Calculated properties

Task: estimate the HSE06 hybrid DFT result for hexagonal Bi2Si3O9 (space group P63/m).
Answer: computed band gap 5.27 eV

Q: What does G0W0 with spin-orbit coupling give for tetragonal ZnCdMgAs2 (space group P42/nmc)?
A: The computed band gap is 0.69 eV.

Task: estimate the G0W0 with spin-orbit coupling result for monoclinic InSc2Au2AgO6 (space group C2/m).
Answer: computed band gap 1.98 eV

Experiment gives Zn3MgO4 (alloy, P63mc) a band gap of 3.83 eV (film, optical absorption).
Task: estimate the an optimally tuned hybrid with spin-orbit coupling result for orthorhombic Zn3MgO4 (space group Pmn21).
Answer: computed band gap 4.18 eV

Task: estimate the HSE06 hybrid DFT result for rhombohedral ZnCdO2 (space group R-3m).
Answer: computed band gap 1.53 eV

Task: estimate the HSE06 hybrid DFT result for orthorhombic TaAgO3 (space group Pnma).
Answer: computed band gap 3.37 eV

Task: estimate the HSE06 hybrid DFT result for CdBe3Se4 (space group Pmn21).
Answer: computed band gap 3.59 eV

Task: estimate the r2SCAN+rVV10 result for ScSiTe3 (space group P-1).
Answer: computed band gap 1.08 eV

Q: What does r2SCAN meta-GGA give for trigonal Cr3C6Sb2Te2 (space group P-3m1)?
A: The computed band gap is 0.00 eV.

When AlF3 (R-3c) is measured, the band gap is 11.0 eV (approximate value).
Task: estimate the r2SCAN meta-GGA result for triclinic AlF3 (space group P-1).
Answer: computed band gap 7.54 eV

Task: estimate the HSE06 hybrid DFT result for rhombohedral Sn2ZnCdO6 (space group R3).
Answer: computed band gap 3.03 eV

Task: estimate the HSE06 hybrid DFT result for orthorhombic BaSi (space group Pnma).
Answer: computed band gap 0.00 eV